DFT results

| Compound | Space group | Method | Result | experimental value |
|---|---|---|---|---|
| Sn2Hf6B | P-62m, no. 189 | DFT (r2SCAN) | interband ε2 (0.5 eV) 29; interband ε2 (0.75 eV) 27; interband ε2 (1 eV) 23; interband ε2 (1.25 eV) 24; interband ε2 (1.5 eV) 26; interband ε2 (2 eV) 23 | - |
| NbP3O9 | Cc, no. 9 | DFT (r2SCAN) | hole mass (at 8° from c) 5.3 m_e; hole mass (at 8° from the normal to the bc plane) 14 m_e; hole mass (along b) 18 m_e | - |
| La2Pd6Ga | P-3m1 | DFT (r2SCAN) | mean Bader charge (La) 1.57 e; mean Bader charge (Pd) -0.59 e; mean Bader charge (Ga) 0.42 e | - |
| NiCu2SiS4 | Fmm2, no. 42 | DFT (r2SCAN) | electrons per atom (filled shells, Cu 3d) 9.7; band centre from the Fermi level (filled shells, Cu 3d) -2.20 eV; electrons per atom (filled shells, Ni 3d) 8.5; band centre from the Fermi level (filled shells, Ni 3d) -2.88 eV; electrons per atom (filled shells, Si 3p) 2.2; electrons per atom (filled shells, S 3p) 4.8 | - |
| tellurium | R-3m, no. 166 | r2SCAN+rVV10 | electron mass (in the ab plane) 0.11 m_e; electron mass (along c) 0.16 m_e | Te (P3121): electron mass 0.104 m_e (in the basal plane, interband magnetoabsorption), electron mass 0.07 m_e (along c) |
| Li2PdF5 | Cmcm | DFT (r2SCAN) | electron density of states mass 3.9 m_e; effective density of conduction states at 300 K 2e+20 per cm³; distance to the next conduction band of its spin 0.07 eV; hole mass 0.97 m_e; hole density of states mass 5.9 m_e; effective density of valence states at 300 K 3.6e+20 per cm³ | - |
| ZnCa2SbP | P21/m, no. 11 | r2SCAN+rVV10 | field gradient Vzz (Zn) 12.0 ×10²¹ V/m²; field gradient's asymmetry (Zn) 0.52; quadrupole coupling size (Zn) 35.5 MHz; highest NQR line (Zn) 10.1 MHz; field gradient Vzz (Sb) -4.07 ×10²¹ V/m²; field gradient's asymmetry (Sb) 0.80 | - |
| Y3Ni4In7 | C2/m | DFT (r2SCAN) | interband ε2 (3 eV) 13; interband ε2 (5 eV) 8.8 | - |
| Au3Pt3Hf2 | R32, no. 155 | DFT (r2SCAN) | interband ε2 (3 eV) 17; interband ε2 (5 eV) 12 | - |
| Ga2Y3 | P4/mbm, no. 127 | DFT (r2SCAN) | bulk modulus 65 GPa | - |
| CaSeHI | P63mc, no. 186 | r2SCAN+rVV10 | energy above hull 40 meV/atom; cohesive energy 3.42 eV/atom; density 3.53 g/cm³; formation energy with spin-orbit coupling -1.234 eV/atom | - |
| Pd2IrSb6 | P-31m, no. 162 | DFT (r2SCAN) | nearest neighbours (Pd–Sb) 2.66 Å; nearest neighbours (Ir–Sb) 2.67 Å | - |
| Sn3ZrLa4 | I4/mcm, no. 140 | DFT (r2SCAN) | magnetisation 0.11 T; spin polarisation at Fermi level -2 % | - |
| ZnPd6Ba2As | C2/m, no. 12 | DFT (r2SCAN) | electrons per atom (filled shells, Ba 5p) 6.0; band centre from the Fermi level (filled shells, Ba 5p) -13.48 eV; electrons per atom (filled shells, Pd 4d) 9.5; band centre from the Fermi level (filled shells, Pd 4d) -2.64 eV; electrons per atom (filled shells, Zn 3d) 10; band centre from the Fermi level (filled shells, Zn 3d) -7.03 eV | - |
| Ga2CuPt4Cr | P4/mmm, no. 123 | DFT (r2SCAN) | elastic constant (C11) 262 GPa; elastic constant (C12) 176 GPa; elastic constant (C13) 174 GPa; elastic constant (C33) 266 GPa; elastic constant (C44) 82.2 GPa; elastic constant (C66) 112 GPa | - |
| SnPd2Ti2 | R-3m, no. 166 | DFT (r2SCAN) | electrons per atom (filled shells, Ti 3d) 2.8; band centre from the Fermi level (filled shells, Ti 3d) -1.81 eV; electrons per atom (filled shells, Pd 4d) 9.3; band centre from the Fermi level (filled shells, Pd 4d) -3.64 eV; electrons per atom (filled shells, Sn 5s) 1.3; band centre from the Fermi level (filled shells, Sn 5s) -8.38 eV | - |
| Ta3TiGe2C2 | P3m1, no. 156 | DFT (r2SCAN) | interband ε2 (0.5 eV) 61; interband ε2 (0.75 eV) 45; interband ε2 (1 eV) 33; interband ε2 (1.25 eV) 30; interband ε2 (1.5 eV) 29; interband ε2 (2 eV) 18 | - |
| NpTl2O2F4 | C2/m, no. 12 | DFT (r2SCAN) | electron density of states mass 16 m_e; effective density of conduction states at 300 K 1.6e+21 per cm³; distance to the next conduction band of its spin 0.04 eV; distance to the conduction bottom of the other spin 0.21 eV; hole density of states mass 14 m_e; effective density of valence states at 300 K 1.3e+21 per cm³ | - |
| ZnFeMnN | R3m, no. 160 | DFT (r2SCAN) | resistivity times mean free path along worst axis 23.8 ×10⁻¹⁶ Ω m² | - |
| Al2MnZr | Cmcm, no. 63 | DFT (r2SCAN) | permittivity at 633 nm (ε1) 1.8; permittivity at 633 nm (ε2) 23 | - |
| BiRu2La5 | I4/mcm, no. 140 | DFT (r2SCAN) | electrons per atom (filled shells, La 5d) 2.1; band centre from the Fermi level (filled shells, La 5d) -2.04 eV; electrons per atom (filled shells, La 4f) 0.2; band centre from the Fermi level (filled shells, La 4f) -1.86 eV; electrons per atom (filled shells, Ru 4d) 7.3; band centre from the Fermi level (filled shells, Ru 4d) -2.29 eV | - |
| C13H17NO3 | P-1, no. 2 | r2SCAN+rVV10 | calculated band gap 3.1 eV | - |
| PaAcSr2N4 | P2/m, no. 10 | DFT (r2SCAN) | calculated least direct gap 0.92 eV; calculated band gap with spin-orbit coupling 0.64 eV | - |
| Zn2CuNi | Cmmm, no. 65 | DFT (r2SCAN) | volume 12 Å³ per atom | - |